## AsI$_{7}$ [P$\bar{4}$2$_{1}$m]
r2SCAN+rVV10 results
calculated E$_{gap}$: 0.83 eV

## Li$_{2}$CdSnSe$_{4}$ [Pmn2$_{1}$]
HSE06 results
calculated E$_{gap}$: 2.31 eV
experiment: Li2CdSnSe4 (orthorhombic): band gap = 2.2 eV

## Ca2Pt7HgP3 [I-4m2]
r2SCAN results
calculated E$_{gap}$: 0.00 eV

## Mg$_{2}$CdTe$_{3}$ [Cc]
TASK results
calculated E$_{gap}$: 3.51 eV

## CuAu-ordered InAlAs2 [P-4m2]
HSE06+D3 results
calculated E$_{gap}$: 1.74 eV

## Zn$_{2}$Si$_{2}$AsP$_{3}$ [C2]
TASK results
calculated E$_{gap}$: 1.92 eV

## yttrium disulfide [Immm]
HSE06 results
calculated E$_{gap}$: 2.15 eV

## LaTa3O9 [P21/m]
HSE06 results
calculated E$_{gap}$: 5.21 eV
experiment: LaTa3O9 (perovskite): band gap = 3.87 eV

## Mg2GaAsN4 [Pmn21]
HSE06 results
calculated E$_{gap}$: 3.56 eV

## AgCuIn2Te2S2 [C2]
HSE06 results
calculated E$_{gap}$: 0.92 eV

## rubidium tetrafluoroaluminate [Pmmn]
HSE06 results
calculated E$_{gap}$: 9.58 eV

## Sc$_{2}$NiGaGe$_{5}$ [Amm2]
r2SCAN results
calculated E$_{gap}$: 0.00 eV

## inverse spinel dizinc stannate [Imma]
HSE06 results
calculated E$_{gap}$: 2.84 eV

## CsErSe2 [R-3m]
HSE06 results
remark: 4f levels left out
calculated E$_{gap}$: 2.58 eV

## Sr$_{3}$Ta$_{2}$O$_{8}$ [I4$_{1}$/a]
HSE06 results
calculated E$_{gap}$: 5.75 eV

## barium zinc oxide [P3$_{1}$21]
HSE06 results
calculated E$_{gap}$: 3.97 eV

## La$_{4}$Te$_{3}$ [I$\bar{4}$3d]
r2SCAN results
calculated E$_{gap}$: 0.00 eV

## Ag$_{2}$HgSiSe$_{4}$ [I$\bar{4}$]
r2SCAN results
calculated E$_{gap}$: 0.68 eV

## Y$_{6}$WO$_{12}$ [R$\bar{3}$]
HSE06 results
calculated E$_{gap}$: 4.53 eV

## CaTi$_{2}$SnO$_{6}$ [Amm2]
HSE06 results
calculated E$_{gap}$: 2.99 eV

## RbCd$_{4}$P$_{3}$ [P4/mmm]
HSE06 results
calculated E$_{gap}$: 1.06 eV

## PbY$_{2}$Te$_{4}$ [P2/m]
HSE06 results
calculated E$_{gap}$: 1.75 eV

## MgCdGe2P4 [I-4]
r2SCANh results
calculated E$_{gap}$: 2.24 eV

## Cu$_{2}$FeI$_{4}$ [I$\bar{4}$2m]
HSE06 results
calculated E$_{gap}$: 2.50 eV

## KHg(OCN)$_{3}$ [Pnma]
HSE06 results
calculated E$_{gap}$: 4.86 eV

## Ga4GeSb2Se [I-4]
HSE06 results
calculated E$_{gap}$: 0.89 eV

## Ba2TiOF6 [Cc]
HSE06 results
calculated E$_{gap}$: 6.00 eV

## Ag$_{2}$MgGeTe$_{4}$ [I$\bar{4}$2m]
r2SCAN results
calculated E$_{gap}$: 0.34 eV

## ZnBe3Te4 [P-43m]
r2SCAN+rVV10 results
calculated E$_{gap}$: 2.22 eV

## ordered Cd$_{0.8}$Zn$_{0.2}$O [R$\bar{3}$m]
HSE06 results
calculated E$_{gap}$: 1.09 eV
experiment: Cd0.8Zn0.2O (alloy, Fm-3m): optical gap = 2.52 eV (film, Optical gap)

## barium metatantalate [P$\bar{3}$1m]
HSE06 results
calculated E$_{gap}$: 5.99 eV
experiment: BaTa2O6 (orthorhombic): band gap = 4.1 eV

## high-temperature clinoenstatite (magnesium metasilicate)
DD-RSH-CAM results
calculated E$_{gap}$: 9.08 eV
experiment: MgSiO3 (enstatite, Pbca): band gap = 8.8 eV (300 K, normal-incidence specular reflectance)